Simulation summary

* Al2CO (space group I-42d, tetragonal), -1% [100] uniaxial strain: PBEsol calculated band gap 1.75 eV
* tetragonal HfO3Sr (space group I4/mcm, tetragonal), (110) in-plane biaxial strain of +0.75%: HSE06 calculated band gap 5.59 eV; vs expt.: unstrained HfO3Sr (cubic perovskite, Pm-3m): band gap 6.1 eV
* CoRuSi3V (space group R3m, rhombohedral), at a pressure of 12 GPa: r²SCAN calculated band gap 0.00 eV
* TaW2Ti (space group C2/m): HSE06 calculated band gap 0.00 eV
* CaS3Sr2 (space group P-3m1, trigonal): evGW0@r2SCAN calculated band gap 4.53 eV
* Hf2GeN (space group P63/mmc), -2.4% biaxial strain in the (0001) plane: HSE06 calculated band gap 0.00 eV
* ordered In0.5Ga0.5As (space group P3m1, trigonal): PBEsol0 calculated band gap 1.07 eV; vs expt.: In0.5Ga0.5As (alloy, F-43m): band gap 0.72 eV (polycrystal, 300 K, direct, n = 5e16 to 2.5e18 cm-3, photoconductivity)
* NbS4W (space group P-6m2, hexagonal): GFN1-xTB (tight binding) calculated band gap 0.00 eV
* Cd4ZnS4Se (space group R3m), +3.6% biaxial strain in the (0001) plane: HISS+SOC calculated band gap 2.27 eV
* lonsdaleite Si, +2% biaxial strain parallel to (11-20), zero out-of-plane strain: r²SCAN calculated band gap 0.56 eV; vs expt.: unstrained Si (4-layer polytype, P63/mmc): band gap 1.2 eV (optical transmission)
* Pt3S4Se2SnTe2 (space group Cm, monoclinic): HSE06+D3(BJ) calculated band gap 0.47 eV
* HfO4W (space group Imm2, orthorhombic), using the WTiO4 cell parameters: HSE06 calculated band gap 0.00 eV
* AlBP2 (space group Pmn2_1, orthorhombic): M11 calculated band gap 5.47 eV
* F6NiV (space group R-3, rhombohedral): PBEsol (remark: not the ground state) calculated band gap 0.00 eV
* AlCoMnTa (space group F-43m, cubic), at a pressure of 3 GPa: evGW0@r2SCAN calculated band gap 0.26 eV
* Al2As2InP (space group Imm2, orthorhombic), at a pressure of 1 GPa: TPSSh calculated band gap 2.10 eV
* CuMo2 (space group I4/mmm, tetragonal): HSE06 calculated band gap 0.00 eV
* zinc-blende AlAs (space group F-43m), +4.5% shear strain between [001] and [110]: HSE06 calculated band gap 1.87 eV; vs expt.: unstrained AlAs (cubic, F-43m): band gap 2.16 eV (indirect)
* HfSi2TaW2 (space group Fmm2, orthorhombic): HSE12s calculated band gap 0.00 eV
* Al2Cu2Rh (space group P3m1, trigonal): TASK calculated band gap 0.00 eV
* AsW (space group P4/nmm, tetragonal): PBEsol+SOC calculated band gap 0.00 eV
* BaSr2Ga3 (space group P-1): HSE06 calculated band gap 0.00 eV
* Pt3S3Se5Ti (space group Pm, monoclinic), using the ZrPt3S3Se5 cell parameters: HSE06+D3(BJ) calculated band gap 0.36 eV
* GaNbO4 (space group F-43m, cubic): WC calculated band gap 4.97 eV